VFeCoGe [P4mm] by DFT (PBEsol) => total magnetic moment per atom 0.23 μ_B/atom; vs experiment: VFeCoGe (alloy, Im-3m): saturation moment per atom 0.4481 μB (100 K, magnetization isotherm to 3 T)
Ba2CdS3 [P-3m1] by SevenNet-0 (machine-learned potential) (remark: without LO-TO splitting) => highest-frequency Γ mode without LO–TO splitting 239 cm-1
B2 NiMn, +1% biaxial strain in the (001) plane by DFT (PBEsol) => total magnetic moment per atom 2.15 μ_B/atom
Pb2CdSnSe4 [P3m1] by r2SCAN meta-GGA => calculated lowest direct bandgap 1.395 eV
C10H10O2S2 [C2/c], +1.5% biaxial strain in the (010) plane by r2SCAN+D3(BJ) => volume 10.4 Å^3/atom; vs experiment: unstrained C10H10O2S2 (C2/c): volume 10.54 Å³/atom (153 K, diffraction)
carbon dioxide [R-3m], at 0.5 GPa by DD-PBE0 => calculated lowest direct bandgap 12.76 eV
tetragonal rutile vanadium dioxide by DFT (PBEsol) => total magnetic moment per atom 0.33 μ_B/atom
Co6Zn3Al2Ga [Cmmm] by HSE06 hybrid DFT => formation energy -0.02 eV atom⁻¹